Calculated properties

MnPdGe (space group P-62m), (21-31) surface by r2SCAN meta-GGA -> surface formation energy 1.18 J/m^2
monoclinic Ru32Mg31GeP32 (space group Cm, #8) by DFT (PBEsol) -> magnetization M 0.00 Bohr magnetons per atom
LaPt5Ge3 (space group Cmcm) by r2SCAN meta-GGA -> ΔH_f -0.73 eV/atom
tetragonal La4Sb2O (space group I4/mmm, #139), (112) facet by RPBE -> N adsorption energy (RPBE) -2.34 eV
PbY4N3 (space group P63/mmc) by r2SCAN meta-GGA -> volume 17.9 A^3/atom
triclinic WIr7N16 (space group P1, #1) by r2SCAN meta-GGA -> ΔH_f 0.30 eV/atom
monoclinic CrFeLi2O4 (space group C2/m, #12) by r2SCAN+U -> volume 8.9 A^3/atom
orthorhombic Cd5Rb2As4 (space group Cmcm, #63) by r2SCAN meta-GGA -> magnetization M 0.00 Bohr magnetons per atom
ZnSiO3 ilmenite by r2SCAN meta-GGA -> ΔH_f -2.38 eV/atom [experiment: ZnSiO3 (orthorhombic, Pbca): formation enthalpy = -1232 kJ/mol]
monoclinic AlLi5Si2O8 (space group P2_1, #4) by r2SCAN meta-GGA -> density 2.56 g/cm³, energy above the convex hull of competing phases 21 meV atom⁻¹, cohesive energy 5.49 eV/atom
trigonal Nb6Mg3O11 (space group P-3m1, #164) by r2SCAN meta-GGA -> ΔH_f -2.70 eV/atom
MgCaGeO4 olivine, (112) facet by r2SCAN meta-GGA (remark: perhaps lowered by a distortion) -> surface formation energy 1.22 J/m^2
HfNbO4 (space group I41md), interstitial Li by r2SCAN meta-GGA (remark: may include the filling of a band) -> E_bind (single Li interstitial) 0.49 eV, intercalation voltage for one added Li atom 0.49 V
Ca3Al2Si3O12 (space group Ia-3d) by r2SCAN meta-GGA -> density 3.60 g/cm³, energy above the convex hull of competing phases -28 meV atom⁻¹, cohesive energy 6.39 eV/atom [experiment: density = 3.59 g/cm³ (grossularite)]
orthorhombic ZnNi2Ce2 (space group Immm, #71) by r2SCAN+rVV10 -> maximum atomic magnetic moment μ_max 0.56 μ_B, μ_0M_s 0.00 T, absolute spin polarisation at the Fermi level 0.00 %, min(E_non-FM) − E_FM -8 meV per magnetic atom
cubic Rh2CdO4 (space group Fd-3m, #227), He in an interstitial position by r2SCAN meta-GGA (remark: in a cell of 14 atoms) -> E_bind (single He interstitial) -0.97 eV, effective volume of one added helium atom 2.0 Å^3
monazite-type SrSeO4 by r2SCAN meta-GGA -> modulus of rigidity (G) 31 GPa, Young's modulus E 79 GPa
RuCd8Sn7Sb8As8 (space group P1) by r2SCAN+rVV10 -> magnetization M 0.00 Bohr magnetons per atom
rhombohedral Co3FeTb2 (space group R-3m, #166), (10-17) facet by r2SCAN meta-GGA -> surface formation energy 1.61 J/m^2
tetragonal AlAg2TlTe4 (space group I-4, #82) by r2SCAN+rVV10 -> modulus of rigidity (G) 14 GPa, Young's modulus E 38 GPa
hexagonal GaFe3Ge2 (space group P6/mmm, #191), neutral Fe vacancy, Fe-rich by r2SCAN meta-GGA -> ΔE_f 1.37 eV
α-AlLi3H6 by r2SCAN meta-GGA -> volume 8.7 A^3/atom [experiment: volume = 8.94 Å³/atom (diffraction)]
orthorhombic Zr3Y2Ge4 (space group Pnma, #62), (001) facet by DFT-LDA -> surface formation energy 1.82 J/m^2
vacancy-ordered double perovskite Rb2SnBr6 (space group Fm-3m) by r2SCAN+rVV10 -> calculated bandgap 1.55 eV